Computed values

The (100) surface of In2W3O12 (space group Pbcn) (13.5 Å film) was studied in HSE06, where its computed smallest direct gap equals 5.595 eV. Tl2TiCl2Br4 (space group C2/m, no. 12) was studied in HISS+SOC, where its computed smallest direct gap equals 3.135 eV and its hole mass (harmonic mean over directions) equals 0.855 m_e. Within HSE12+SOC, a (100)-oriented surface of Cs2PdS2 (space group Cmc2_1, no. 36) (3.7 Å thick film) is found to have a computed smallest direct gap of 2.060 eV. Ge2STe (space group P21/m) was studied in HSEsol+SOC, where its computed smallest direct gap equals 1.098 eV. A 2D form of AlPSiS (space group P3m1, no. 156) (3 monolayers) was studied in PBEsol+D3(BJ) (remark: doubtful: the gap is so narrow that the bands may be crossed or inverted), where its computed smallest direct gap equals 0.658 eV. Within HSEsol, TaOsSb (space group F-43m, no. 216) is found to have a computed smallest direct gap of 2.319 eV. TiSn3S2Se6 (space group Cm, no. 8) was studied in r2SCAN+rVV10+SOC, where its computed smallest direct gap equals 0.789 eV. RaPo (space group Fm-3m) was studied in HSE06, where its computed smallest direct gap equals 2.193 eV. Within GGA-PBEsol, sodium hexachloropalladate(IV) (Na2PdCl6) (space group R-3, no. 148) is found to have a computed smallest direct gap of 1.664 eV. A (110)-oriented surface of chalcopyrite zinc tin nitride (5.0 Å thick film) was studied in HSE06, where its computed smallest direct gap equals 1.541 eV. A (110)-oriented surface of LaOH (space group F-43m, no. 216) (9.9 Å thick film) was studied in HSE12s, where its computed smallest direct gap equals 4.288 eV. Within HSEsol, a (11-20)-oriented surface of Rb2NaIrCl6 (space group P-3m1, no. 164) (10.5 Å thick film) is found to have a computed smallest direct gap of 3.280 eV. A (11-20)-oriented surface of KCaSbI6 (space group P312, no. 149) (15.7 Å thick film) was studied in HSE06, where its computed smallest direct gap equals 3.021 eV. Within HSE12s, a (11-20)-oriented surface of Li2TiN2 (space group P-3m1, no. 164) (6.1 Å thick film) is found to have a computed smallest direct gap of 2.806 eV. A 2D form of In4Ga2Te3Se3 (space group Cm, no. 8) (2 monolayers) was studied in HSE06+D3, where its computed smallest direct gap equals 1.550 eV. Experiment gives bulk LuVO4 (I41/amd) a band gap of 3.87 eV (luminescence excitation spectra). Within AM05, the (101) surface of scheelite-type LuVO4 (space group I41/a) (13.5 Å film) is found to have a computed smallest direct gap of 2.913 eV. Within HISS+SOC, the (100) surface of Cu2AlBSe4 (space group I-4) (5.4 Å film) (remark: doubtful: the cells may differ in a second way, such as a distortion that only some of them made, so their differences needn't come from the stated change) is found to have a computed smallest direct gap of 2.380 eV. Within HSE12, ordered Hg0.4Zn0.6Se0.6Te0.4 (space group R3m, no. 160) is found to have a computed smallest direct gap of 0.395 eV. Within HISS, a 2D form of Zr2Sn3S5Se5 (space group Cm, no. 8) (number of layers: 1) is found to have a computed smallest direct gap of 1.805 eV. Within HSE12s, AlB2As3 (space group I-4m2) is found to have a computed smallest direct gap of 1.399 eV. A (010)-oriented surface of PbCdSnTe3 (space group Imm2, no. 44) (6.3 Å thick film) was studied in HSE06, where its computed smallest direct gap equals 0.789 eV. B2NP (space group Pmc2_1, no. 26) was studied in WC, where its computed smallest direct gap equals 0.944 eV. Within HSE06, a (100)-oriented surface of lead dioxide (PbO2) (space group Pnma, no. 62) (8.1 Å thick film) is found to have a computed smallest direct gap of 1.054 eV. The (11-20) surface of MgPtO3 (space group R3c) (10.3 Å film) was studied in GGA-PBEsol (remark: doubtful: the gap is so narrow that the bands may be crossed or inverted), where its computed smallest direct gap equals 0.160 eV.